{"formula": "SiTa₂", "sg": "I4/mcm", "case": "(211) surface", "xc": "r²SCAN+rVV10", "surface energy [J/m2]": 3.01}
{"formula": "MgAl6SiC4O4", "sg": "P3m1", "xc": "r²SCAN", "net magnetic moment [μB/atom]": 0.00}
{"formula": "Pd₁₃Pr₆Zn₄", "sg": "Im-3m", "xc": "r²SCAN", "density [g/cm³]": 9.19, "energy above competing phases [meV/atom]": -45, "states at Fermi level [per eV per atom]": 0.35}
{"formula": "wurtzite AlP", "sg": "P63mc", "observed": "AlP (F-43m): bulk modulus = 95 GPa", "xc": "r²SCAN", "bulk modulus [GPa]": 90}
{"formula": "Cu3TaTe4", "sg": "P-43m", "xc": "HSE06+D3", "net magnetic moment [μB/atom]": 0.00}
{"formula": "Na3LuBr6", "sg": "P21/c", "xc": "HSE06", "calculated least direct gap [eV]": 5.55}
{"formula": "MgO₄Pt₂Ti", "sg": "C2/m", "case": "(10-1) surface", "xc": "r²SCAN", "surface energy [J/m2]": 1.20}
{"formula": "N₂Si₂Th", "sg": "P-3m1", "case": "(01-11) surface", "xc": "r²SCAN", "work function [eV]": 3.08}
{"formula": "CoGeTa", "sg": "F-43m", "xc": "r²SCAN+rVV10", "volume [Å³/atom]": 15.0}
{"formula": "CsErS₄Si", "sg": "P2₁2₁2₁", "observed": "volume = 26.51 Å³/atom (diffraction)", "xc": "r²SCAN+rVV10", "volume [Å³/atom]": 26.0}
{"formula": "Y2NiIn", "sg": "Cmcm", "case": "species: H2", "xc": "r²SCAN", "energy given off on taking up H2 [eV per molecule]": 2.26, "mass that the first step takes up as H2 [%]": 0.29}
{"formula": "GaAs, doped with 10^17.8 cm⁻³ Be, grown at 600 °C with anion share 0.6", "xc": "r²SCAN", "log10 of the holes per cm³": 17.75, "log10 of the solubility per cm³": 20.48, "supersaturation [eV]": -1.02}
{"formula": "Ag₂CdCl₄", "sg": "Imma", "xc": "r²SCAN+rVV10", "volume [Å³/atom]": 24.3}
{"formula": "Pt₂Si", "sg": "Fm-3m", "observed": "Pt2Si (I4/mmm): density = 16.268 g/cm³ (X-ray)", "xc": "PBE", "density [g/cm³]": 14.69, "energy above competing phases [meV/atom]": 14, "cohesive energy [eV/atom]": 5.91, "states at Fermi level [per eV per atom]": 0.71}
{"formula": "cubic GeO₃Sr", "case": "ion: Cu, by: interstitial", "xc": "the learned potential PET-MAD (on structures that it relaxed and DFT didn't)", "migration barrier for interstitial Cu, by a learned potential [eV]": 1.45, "migration barrier for interstitial Cu in all three directions, by a learned potential [eV]": 1.45}
{"formula": "Cu₄InMg", "sg": "F-43m", "xc": "r²SCAN", "volume [Å³/atom]": 14.2}